First-principles data

Ag₂Ga₂SeSTe₂ (C2) by r2SCAN => volume 26.6 Å³ per atom
Na₂ZnHfSeS₃ (Cm) by r2SCAN => volume 25.9 Å³ per atom
In₂Ga₂N₃As (Pm) by LDA => volume 15.5 Å³ per atom
YNbN2 (R-3m) by PET-OMAD-S (machine-learned potential) => volume 12.0 Å³ per atom
CaScZn₄ (Pmmm), +2% (001) biaxial strain by PET-MAD-S 1.6 (machine-learned potential) => volume 19.2 Å³ per atom
Nb₁₁Ni (Immm) by HSE06 => volume 17.3 Å³ per atom
MoAl (Fd3̄m) by PBEsol => volume 14.7 Å³ per atom
Ta₂Pb₂CGe₃ (Pmm2) by HSE06 => volume 24.6 Å³ per atom
SiF₄ (I4̄3m) by rev-vdW-DF2 (remark: doubtful: two programs disagree under rev-vdW-DF2) => volume 15.8 Å³ per atom [experimental value: volume 15.83 Å³/atom (diffraction)]
Ti₃MoSi₂ (P4/mmm) by mBEEF => volume 14.9 Å³ per atom
SrCaMgPSb (Cmc2₁) by r2SCAN+D3(BJ)-ATM+SOC => volume 28.2 Å³ per atom
K₄H₃F (I4/mmm), P = 1.5 GPa by r2SCAN => volume 19.9 Å³ per atom
Ga₇P₃As₂Sb₂ (R3m) by PET-OMat-S (machine-learned potential) => volume 24.2 Å³ per atom
V₂Ir₃Ga (P4/mmm) by SevenNet-l3i5 (machine-learned potential) => volume 14.1 Å³ per atom
CuPt-ordered Ga₂AsSb by PBEsol => volume 25.6 Å³ per atom
CaZnGa (P6₃/mmc), P = 0.5 GPa by r2SCAN => volume 21.0 Å³ per atom
Mg₃Sc₄Ta (P4/mmm) by MS-B86bl => volume 23.0 Å³ per atom
NbAuAl2 (P4/mmm), -2% biaxial strain in the (100) plane by optB88-vdW => volume 16.0 Å³ per atom
BSb (R-3m) by r2SCAN => volume 18.6 Å³ per atom
In3AlSb2As2 (C2) by PBEsol => volume 29.7 Å³ per atom
CoNiB2 (Amm2), at 8 GPa by PET-OMat-S (machine-learned potential) => volume 7.7 Å³ per atom
Cs₂Cd₂SSe₂ (C2/m) by LDA => volume 31.4 Å³ per atom
InGa₃P₂Bi₂ (Amm2) by PBEsol => volume 26.8 Å³ per atom
Ru₅PdSi₄ (P4/mmm) by r2SCAN => volume 12.8 Å³ per atom
Sr₄Sb₂O (I4mm), +1.2% (001) biaxial strain by r2SCAN => volume 31.1 Å³ per atom
WAlO4 (Cmmm), +1% biaxial strain in the (001) plane by r2SCAN-L => volume 10.1 Å³ per atom [experimental value: unstrained WAlO4 (C2/m): volume 9.78 Å³/atom (diffraction)]
GeSi₂ (I4₁/amd), [100] axis strained uniaxially by -1% by Tersoff (force field) => volume 20.7 Å³ per atom
ScInN₂ (R3̄m), P = 3 GPa by revTPSS => volume 12.0 Å³ per atom
NiIn₂ (P4/mmm) by HSE06 => volume 19.5 Å³ per atom
Rb₂NaTeH (P4/mmm) by r2SCAN => volume 31.5 Å³ per atom
LiBaAlBi₂ (I4̄m2) by LDA => volume 28.2 Å³ per atom
Ag₄Au₂In (Cm) by r2SCAN => volume 17.9 Å³ per atom